LaPd2In (P63/mmc): calculated and measured properties

Volume. Calculations give 22.41 Å³/atom with PET-OMat-S (machine-learned potential), 22.48 Å³/atom with PBE, 21.64 Å³/atom with MS2, 22.44 Å³/atom with SevenNet-l3i5 (machine-learned potential), 22.1 Å³/atom with r2SCAN, 21.34 Å³/atom with PBEsol and 21.74 Å³/atom with r2SCAN+rVV10. Experiment gives 21.84 Å³/atom (293 K, diffraction).

Lattice constant a. Calculations give 4.667 Å with r2SCAN and 4.625 Å with PBEsol. Experiment gives 4.649 Å (powder X-ray diffraction) and 4.644 Å (293 K, diffraction).

Lattice constant c. Calculations give 9.388 Å with r2SCAN and 9.214 Å with PBEsol. Measurements give 9.354 Å (293 K, diffraction) and 9.362 Å (powder X-ray diffraction).